Simulation summary

Ru2TiSn (I4/mmm) | r2SCAN+rVV10 | bulk modulus B<sub>0</sub>: 230 GPa
antifluorite Be<sub>2</sub>Si | r²SCAN | bulk modulus B<sub>0</sub>: 101 GPa
Li2Mg4InGa3Al2Te10 (P2) | r2SCAN+rVV10 | bulk modulus B<sub>0</sub>: 37 GPa
BaLa<sub>2</sub>Nb<sub>2</sub>WO<sub>12</sub> (#15) | r²SCAN | bulk modulus B<sub>0</sub>: 96 GPa
Ge5Se4S (C2/m) | r2SCAN+rVV10 | bulk modulus B<sub>0</sub>: 66 GPa
MgZn<sub>2</sub>O<sub>3</sub> (#36) | r²SCAN | bulk modulus B<sub>0</sub>: 141 GPa
NbV<sub>3</sub>O<sub>6</sub> (#146) | r2SCAN+U | bulk modulus B<sub>0</sub>: 190 GPa
HfTa<sub>2</sub>ReOsB<sub>2</sub> (#38) | r²SCAN | bulk modulus B<sub>0</sub>: 285 GPa
Ti<sub>3</sub>N<sub>2</sub> (#62) | r²SCAN | bulk modulus B<sub>0</sub>: 215 GPa
FeB-type HfB | r²SCAN | bulk modulus B<sub>0</sub>: 204 GPa
Sn<sub>4</sub>S<sub>5</sub> (#87) | r2SCAN+rVV10 | bulk modulus B<sub>0</sub>: 54 GPa
BaSrTi2O6 (R3m) | r2SCAN+rVV10 | bulk modulus B<sub>0</sub>: 143 GPa
orthorhombic BaSiO<sub>3</sub> | r²SCAN | bulk modulus B<sub>0</sub>: 61 GPa
ordered Hf<sub>0.25</sub>Zr<sub>0.75</sub>O<sub>2</sub> (#121) | r²SCAN | bulk modulus B<sub>0</sub>: 190 GPa
CuTiON (#160) | r²SCAN | bulk modulus B<sub>0</sub>: 189 GPa
ordered AgGa<sub>0.5</sub>Al<sub>0.5</sub>Se<sub>2</sub> (#82) | r2SCAN+rVV10 | bulk modulus B<sub>0</sub>: 60 GPa
ScOI (C2/m) | r2SCAN+rVV10 | bulk modulus B<sub>0</sub>: 37 GPa
NaLa<sub>2</sub>AuO<sub>6</sub> (#14) | r²SCAN | bulk modulus B<sub>0</sub>: 112 GPa
Mg<sub>2</sub>TiN<sub>2</sub> (#164) | r2SCAN+rVV10 | bulk modulus B<sub>0</sub>: 130 GPa
Zn<sub>4</sub>Ga<sub>3</sub>B<sub>3</sub>O<sub>13</sub> (#218) | r²SCAN | bulk modulus B<sub>0</sub>: 152 GPa
HfSi<sub>3</sub> (#63) | r²SCAN | bulk modulus B<sub>0</sub>: 129 GPa
Li2CdSiTe4 (I-4) | r²SCAN | bulk modulus B<sub>0</sub>: 28 GPa
La<sub>5</sub>InS<sub>4</sub> (#87) | GGA-PBEsol | bulk modulus B<sub>0</sub>: 75 GPa
GeSe (#186) | r2SCAN+rVV10 | bulk modulus B<sub>0</sub>: 25 GPa; vs lab value: GeSe (Pnma): bulk modulus = 37.9 GPa